Simulation summary

Formula  Symmetry  Theory  Remark  Result  expt.
zinc-blende InAs  #216  PBE  -  mean atomic volume 30 A^3/atom  volume = 27.79 Å³/atom (diffraction)
ZrWSi2  #187  PBEsol  -  DOS within ~0.2 eV of E_F 0.764 states/eV per atom; Fermi velocity averaged over the Fermi surface 4.011 10⁵ m/s; isotropically averaged Drude plasma energy 4.713 eV; free-carrier plasma energy in the ab plane 4.705 eV; intraband plasma energy for polarisation parallel to the c axis 4.729 eV; ρ × λ (directional average) 10.52 10⁻¹⁶ Ω m²  -
SrPb3Te4  #221  HSE06  doubtful: it includes the strain energy of another functional's geometry  energy relative to the composition-weighted average of SrTe and PbTe in their Fm-3m forms 32.83 meV/atom  -
Mo3Al  #221  PBEsol  -  ρ_calc 8.629 g cm⁻³; average nearest-neighbor distance 2.777 Å; unit cell dimension a 3.928 Å; ⟨d_NN⟩ (Al site, 12-fold coordination) 2.777 Å  Mo3Al (Pm-3n): density = 8.619 g/cm³ (X-ray)